Calculated properties

Q: What does HSE06@PBE give for the SnAg$_{2}$BaS$_{4}$(001) surface (I222) (slab thickness = 12.5 Å)?
A: The calculated band gap is 1.87 eV.
In the lab, bulk SnAg2BaS4 (I222) shows a band gap of 1.77 eV (powder, UV-Vis-NIR diffuse reflectance).

Task: estimate the DFT-PBE result for a neutral O vacancy (3-fold site) in MgGeTi2O6 (R3) (40-atom cell).
Answer: average outward displacement of the defect's nearest neighbors 0.128 angstrom and maximum host-atom displacement Δr$_{max}$ 0.481 angstrom

Q: What does DFT-PBE give for gallium antimonide (GaSb)?
A: The unit-cell parameter a is 6.214 angstrom, the crystallographic density D$_{x}$ is 5.300 g/cm³, the ⟨d$_{NN}$⟩ is 2.691 angstrom and the shortest interatomic distance is 2.691 angstrom.
When it is measured, a = 6.1 Å (zincblende, 298 K) and the density is 5.619 g/cm³ (sphalerite).

Task: estimate the HSE06@PBE result for digallium pentatelluride (Ga$_{2}$Te$_{5}$) (I4/m).
Answer: calculated minimum direct energy gap 1.665 eV
In the lab, Ga2Te5 (I4/m) shows a smallest direct gap of 1.36 eV (film, optical absorption corrected for scattering).

Q: What does PBE+D3(BJ) give for an As atom occupying a Sb lattice site (next to 2 Se and 4 Te) in BiSb$_{3}$Se$_{3}$Te$_{3}$ (P1) (1 in every 9 substituted)?
A: The calculated ε(lowest unoccupied) − ε(highest occupied) is 0.090 eV.

Task: estimate the DFT-r2SCAN result for the CdSb$_{2}$(100) surface (Pna2$_{1}$) (slab thickness = 17.0 Å).
Answer: electron affinity 3.52 eV

Task: estimate the DFT-PBE result for the (0001) surface of A-type Lu2O3 (P-3m1) (17.3 Å film).
Answer: calculated band gap 3.92 eV
Measurements on bulk Lu2O3 (cubic, Ia-3) find a band gap of 5.8 eV.

Q: What does HSE06@PBE give for zirconia (ZrO$_{2}$) (Pca2$_{1}$)?
A: The calculated largest E$_{g}$ near the Fermi energy is 5.890 eV and the calculated ε(lowest unoccupied) − ε(highest occupied) is 5.890 eV.
Experiment gives ZrO2 (P21/c) a band gap of 5.3 eV.

Task: estimate the DFT (LDA) result for an Ag atom occupying a Mg lattice site (16-fold site) in Al$_{12}$ScMg$_{16}$ (I-43m) (1 in every 16 substituted) (remark: doubtful: it includes the strain energy of another functional's geometry).
Answer: energy of substitution -0.06 eV

Q: What does PET-MAD-S 1.6 (machine-learned potential) give for MoTaS$_{2}$Se$_{2}$ (Pm) (remark: doubtful: it includes the strain energy of another functional's geometry)?
A: The formation energy is -0.95 eV per atom.

Task: estimate the PBE+D3(BJ) result for a two-dimensional crystal of Sb$_{3}$GaSe$_{4}$Te$_{2}$ (Cm) (number of layers: 2).
Answer: energy of cleavage 0.45 J m-2

Task: estimate the PBEsol+D3 result for the AlGaInAs$_{3}$(010) surface (Imm2) (slab thickness = 8.2 Å) (remark: doubtful: it includes the strain energy of another functional's geometry).
Answer: E$_{surf}$ 0.82 J m-2

Q: What does DFT (LDA) give for monoclinic Zn2CuMgO4 (Pm, #6)?
A: The calculated band gap is 0.00 eV.

Task: estimate the RPBE result for a neutral vacant O site (site 4 of 5) in In$_{2}$GeSiO$_{7}$ (Cm) (relative to the pure elements, supercell of 33 atoms) (remark: doubtful: it includes the strain energy of another functional's geometry).
Answer: formation energy E$_{f}$ 4.54 eV

Task: estimate the rev-vdW-DF2 result for WTaSe3Te (P3m1) (remark: doubtful).
Answer: DOS within ~0.4 eV of E$_{F}$ 0.418 states/eV per atom

Task: estimate the BLYP result for neutral interstitial Li (Li_i) in cubic cesium platinum chloride Cs2PtCl6 (Fm-3m) (36-atom cell, from the pure elements) (remark: doubtful: it includes the strain energy of another functional's geometry).
Answer: formation energy E$_{f}$ -1.63 eV

Q: What does PBE+D3(BJ) give for 4Hb-TaSe2 (P63/mmc)?
A: The unit-cell parameter a is 3.426 angstrom, the unit cell dimension c is 24.57 angstrom, the crystallographic density D$_{x}$ is 9.012 g/cm³, the ⟨d$_{NN}$⟩ is 2.594 angstrom and the mean spacing of neighbouring layers is 6.142 angstrom.
Measurements on it find a = 3.46, c = 25.18 Å (diffraction). Measurements on TaSe2 (2H, P63/mmc) find a density of 8.66 g/cm³.

Q: What does MACE-MPA-0 (machine-learned potential) give for Pd$_{2}$LaGdSb$_{4}$ (P4mm)?
A: The volume per atom is 25.2 Å³/atom.

Task: estimate the WC result for the (11-20) surface of Li2Mg4CoAu (R-3m) (9.0 Å film).
Answer: DOS within ~0.2 eV of E$_{F}$ 0.576 states/eV per atom

Q: What does DFT-PBE give for hexagonal dicobalt phosphide?
A: The DOS within ~0.4 eV of E$_{F}$ is 0.989 states/eV per atom, the DOS spin polarization near E$_{F}$ is -59.12 % and the maximum site-projected spin moment is 0.818 μ_B.

Task: estimate the DFT-r2SCAN result for a neutral Zn vacancy (site 1 of 3) in MgZn5Se6 (Pmm2) (24-atom cell) (remark: doubtful: the moment doesn't fit the electron count, so bands are partly filled on this k-mesh).
Answer: net μ$_{spin}$ per cell 1.382 μ_B and maximum site-projected spin moment 0.221 μ_B

Task: estimate the DFT-PBEsol result for Al$_{4}$InY$_{3}$O$_{12}$ (R3).
Answer: volume per atom 11.1 Å³/atom

Task: estimate the DFT-r2SCAN result for a two-dimensional crystal of boron nitride (BN) (P-6m2) (number of layers: 2) (remark: doubtful).
Answer: electron affinity 1.05 eV
Measurements on BN (cubic, F-43m) find an electron affinity of -0.3 eV.

Q: What does DFT-r2SCAN give for neutral interstitial O in cubic dititanium carbide (C-rich case, periodic cell with 24 atoms)?
A: The formation energy E$_{f}$ is -6.15 eV.